Simulation summary

Crystal	Symmetry	System	experiment	Theory	Remark	Result
C1 Mo1 W1	#119	Si at the C position (SiC) (next to 2 Mo and 4 W), 1 in 10	-	SevenNet-0 (machine-learned potential)	-	substitution energy 2.69 eV
BAl2P2As	Imm2	(100) surface, 3.7 Å film	-	PBE0@PBE	-	theoretical band gap 3.40 eV
face-centered cubic Rh (001)	-	5.7 Å film	-	DFT (PBE)	-	γ_surf 2.33 J/m^2
Li (110)	#229	9.7 Å film	-	DFT (PBE)	-	electronic density of states near the Fermi level (within about 0.2 eV) 0.515 states/eV per atom
Ga2 In1 Sb3	#1	neutral In vacancy (VIn) (site 2 of 2), 24-atom cell	-	DFT (PBEsol)	-	average displacement of first-nearest-neighbor atoms away from the defect site -0.407 Å; maximum host-atom displacement 0.585 Å
Mo3 N4 Nb1	#187	neutral Mo vacancy (VMo) (site 2 of 2), 32-atom cell	-	DFT (PBEsol)	-	electronic density of states near the Fermi level (within about 0.4 eV) 0.357 states/eV per atom
fcc Ni (111)	-	22.3 Å film	Ni (Fm-3m): mean surface energy 2.385 J/m² (high temperature, printed temperature unit doubtful)	MACE-MPA-0 (machine-learned potential)	-	γ_surf 2.61 J/m^2
Ga1 In3 O8 Zn2	#166	-	-	DFT (PBE)	-	effective mass of electrons 0.18 m0
PbSnSe2	P1	Bi substituting for Pb (site 1 of 3), 1 in 6	-	DFT (PBEsol)	-	substitution energy 0.76 eV
ordered In0.5Ga0.5Se	#160	2D sheet, 1 layer	-	DFT-LDA	doubtful	ionisation energy 6.26 eV
Mg1 Mo1 O6 Pb2	#87	-	-	DFT (PBEsol)	-	effective mass of electrons 0.96 m0
TiNbRu4Al2	R-3m	(10-10) surface, 6.2 Å film	-	r2SCAN meta-GGA	-	electronic density of states near the Fermi level (within about 0.2 eV) 0.588 states/eV per atom
L12 Pt3Ni	Pm-3m	neutral Pt-on-Ni antisite, 32-atom cell	-	DFT (PBE)	-	electronic density of states near the Fermi level (within about 0.4 eV) 1.464 states/eV per atom; spin polarization near the Fermi level -7.68 %; largest single-site spin moment (m_max) 0.902 μ_B
W2Mo	I4/mmm	(001) surface, 18.9 Å film	-	PW91	doubtful: it includes the strain energy of another functional's geometry	γ_surf 3.97 J/m^2
Ca2 I1 P1 (11-20)	#166	4.3 Å film	-	AM05	-	theoretical lowest direct band-gap energy E_dir 2.183 eV
Ge2 Nb1 Si6 Ti2 Zr1	#21	-	-	r²SCAN+D3(BJ)-ATM	-	electronic density of states near the Fermi level (within about 0.4 eV) 0.275 states/eV per atom; energy of mixing ΔE_mix (reference states: TiNbGeSi3 and TiZrGeSi3, both in space group C222) -2.834 meV/atom
O1 Ti1	-	(11-20)-oriented film, about 8 Å thick, with Sn for the outermost Ti	-	DFT (PBEsol)	-	mean nearest-neighbor separation 2.097 Å; out-of-plane distance between the outermost atoms 10.02 Å; shortest interatomic distance between a substituted site and the remainder of the film 2.414 Å
ordered Ge1.5Si1.5N4	#5	Sb at the Ge position (SbGe) (site 1 of 2), 1 in 6	-	RPBE	-	theoretical maximum gap around the Fermi energy 1.338 eV; theoretical occupied-unoccupied gap 0.000 eV
Ge2 Mo1 Si2 W1	#38	neutral Ge vacancy (VGe) (next to 2 Ge, 2 Mo, 3 Si and 3 W), 36-atom cell, from the pure elements	-	MACE-MPA-0 (machine-learned potential)	-	defect formation energy 0.99 eV
2H-WS2	P63/mmc	sheet, 2 layers	WS2 (R3m): ionisation energy 5.74 eV (film, 1 layer)	PW91	-	ionisation energy 5.41 eV
Ba2 O6 Pb1 Sn1 (100)	#87	11.8 Å film	-	DFT (PBEsol)	-	γ_surf 0.97 J/m^2
Mg1 Sb2 Zr1 (11-20)	#166	6.0 Å film	-	DFT (PBE)	-	γ_surf 0.91 J/m^2
cubic SrF2	#225	Ag at the Sr position (AgSr), 1 in 8	-	SevenNet-l3i5 (machine-learned potential)	-	substitution energy 9.13 eV
BaSrBi	Imm2	-	-	DFT (PBEsol)	-	atomic volume 40.7 A^3/atom